Ga4AlAsBi4 [Imm2, #44] / DFT-r2SCAN / density 6.721 g/cm³ / mean distance to the nearest neighbour 2.677 Å / lattice constant a 4.398 Å / lattice constant b 4.399 Å / lattice constant c 31.08 Å / mean distance from the Bi site to its 4 nearest neighbours 2.728 Å
GaB4N3P2 [R3m, #160] / PET-MAD-S 1.6 (machine-learned potential) / shear modulus (Hill average) 129.8 GPa / Young's modulus (Hill average) 325.0 GPa / elastic constant C11 353.3 GPa / elastic constant C12 181.4 GPa / elastic constant C13 79.49 GPa / elastic constant C33 595.5 GPa
Nb2W3 [R-3m, #166] / r2SCAN+rVV10 / density of states within about 0.2 eV of the Fermi level 0.483 states/eV per atom
NiPt3Si8 [Pm-3m], +2.4% biaxial strain in the (110) plane / WC / density of states within about 0.4 eV of the Fermi level 0.353 states/eV per atom
Fe5CoMn6 [Immm] / DFT-r2SCAN / computed band gap 0.00 eV
Sb3GaN4 [P3m1, #156], lattice parameters set to In3GaN4 values / r2SCAN+rVV10 / computed band gap 0.00 eV
Ti5CuNi2 [P4/mmm, #123] / MACE-MPA-0 (machine-learned potential) / shear modulus (Hill average) 37.09 GPa / Young's modulus (Hill average) 101.4 GPa / highest zone-centre vibration of the computed cell 252.7 cm⁻¹ / energy relative to the I4/mmm order 4.489 meV/atom / Poisson's ratio (Hill average) 0.367 / longitudinal speed of sound in a polycrystal 5.403 km/s
CdTe [P42/mnm, #136], [001], [110] shear strain component = +1.12% / DFT-r2SCAN / electron effective mass 0.10 m_e [experimental value: unstrained CdTe (phase not stated): electron mass 0.096 m_e (zone-centre band edge, estimated for 0 K)]
YZnGa [Imm2] / DFT-PBEsol / longest distance from Y to its first shell of neighbours 3.567 Å
Ni3FePt4 [P4/mmm, #123] / DFT-r2SCAN / volume 13.3 Å³/atom
Ba2MnZn2As2O2 [I4/mmm, #139], without spin polarization / DFT (LDA) / density of states within about 0.4 eV of the Fermi level 0.585 states/eV per atom
C10H6As4O4 [Fmmm] / r2SCAN+D3(BJ) / density of states within about 0.4 eV of the Fermi level 0.054 states/eV per atom
Y4Ag2InGa [R-3m] / PET-OMat-S (machine-learned potential) (remark: without LO-TO splitting) / highest zone-center phonon 150 cm-1
Sc2O3 [C2/m, #12] / DFT-PBEsol / volume 11.9 Å³/atom [experimental value: Sc2O3 (Ia-3): volume 11.80 Å³/atom (diffraction)]
Ta2Nb5 [I4/mmm, #139], +2% (001) biaxial strain, out-of-plane dimension fixed / PET-MAD-S 1.6 (machine-learned potential) / energy relative to the unstrained cell 11.01 meV/atom / mean in-plane stress, positive in tension 4.794 GPa
Sc2Ru3Co [R-3m, #166], uniaxial [0001] strain of +1% / DFT (LDA) / magnetic moment 0.00 μB/atom
CuAl6 [C2/m], at 5 GPa / LDA (VWN) / computed band gap 0.00 eV
scheelite-type PbWO4 [I41/a, #88], uniaxial [001] strain of +0.5% / DFT-PBEsol / computed band gap 3.08 eV [experimental value: unstrained PbWO4 (I41/a): optical gap 3.8 eV (Urbach fit of room-temperature absorption edge)]
Sr6AlInO2 [Fm-3m, #225], biaxial ε_∥ = -0.75%, (001) plane / DFT-PBEsol / density of states within about 0.2 eV of the Fermi level 0.972 states/eV per atom / energy relative to the unstrained cell 0.389 meV/atom / mean in-plane stress, positive in tension -0.330 GPa
C10H10O4S2 [P-1] / rVV10 / formation energy -0.42 eV/atom
Na2OsCl6 [R-3], -1% biaxial strain in the (0001) plane / optPBE-vdW / volume 23.9 Å³/atom
Mo2TiSiC4 [P3m1, #156] / RPA@r2SCAN / formation energy 0.23 eV/atom
BiNbO4 [Cmc21, #36], biaxial ε_∥ = +0.75%, (001) plane / DFT-HSE06 / lattice constant a 3.922 Å / lattice constant b 15.26 Å / lattice constant c 5.627 Å / density 7.214 g/cm³ / mean distance to the nearest neighbour 2.003 Å / shortest distance from O to its first shell of neighbours 1.835 Å [experimental value: unstrained BiNbO4 (phase not stated): density 7.297 g/cm³ (from XRD lattice parameters)]
Mg4CdZnS6 [P2/m, #10] / DFT-PBEsol / formation energy -1.17 eV/atom